First-principles data

| Crystal | Symmetry | System | Functional | Remark | ω_max(Γ) [1/cm] | observed |
|---|---|---|---|---|---|---|
| Mg2PN3 | Cmc21 | - | DFT (PBEsol) | without LO-TO splitting | 985 | - |
| BiTlF6 | R-3 | -1.2% biaxial strain in the (10-10) plane | r2SCAN meta-GGA | without LO-TO splitting | 511 | - |
| Zr₂CoNi | P2₁/m | at 4 GPa | EAM (force field) | doubtful: it relaxed to a cell whose proportions differ from the given one's by over 8%; without LO-TO splitting | 293 | - |
| Ta₂NiIrPt₂Zn₂ | C222 | +1.6% (001) biaxial strain, out-of-plane dimension fixed | CHGNet 0.3.0 (machine-learned potential) | without LO-TO splitting | 146 | - |
| Cd4SnS3Se2 | Imm2 | on the lattice of Pb4SnS3Se2 | DFT (PBEsol) | without LO-TO splitting | 241 | - |
| CoPt₄Ni | P4/mmm | - | HSE06 hybrid DFT | without LO-TO splitting | 244 | - |
| Nb4RuMo3 | P4/mmm | - | PET-MAD-S 1.6 (machine-learned potential) | without LO-TO splitting | 259 | - |
| MgYPt₄ | F4̄3m | - | HSEsol | without LO-TO splitting | 260 | - |
| β-gallium sesquiselenide | - | +1.6% (001) biaxial strain, out-of-plane dimension fixed | DFT (PBEsol) | without LO-TO splitting | 274 | - |
| C₃IN | P2₁/m | at 6 GPa | DFT-LDA | without LO-TO splitting | 2285 | - |
| Ta₂NbWRu₂ | Cmmm | - | HSEsol | without LO-TO splitting | 250 | - |
| MoRuAl | I4mm | - | PET-MAD-S 1.6 (machine-learned potential) | without LO-TO splitting | 338 | - |
| L21 TiPd₂In | - | - | PET-OMat-S (machine-learned potential) | without LO-TO splitting | 173 | - |
| LiI (lithium iodide) | P3̄m1 | +0.5% uniaxial deformation along [11̄00] | rVV10 | without LO-TO splitting | 289 | LiI (Fm-3m): highest zone-centre phonon = 144 cm⁻¹ (film, far-infrared transmission) |
| AuSn₂ | R3̄m | sheared by +1.5% between the [112̄0] and [0001] axes | SOGGA | without LO-TO splitting | 116 | - |
| CuGa₂Te₄ | P4̄2m | - | DFT (PBEsol) | without LO-TO splitting | 227 | - |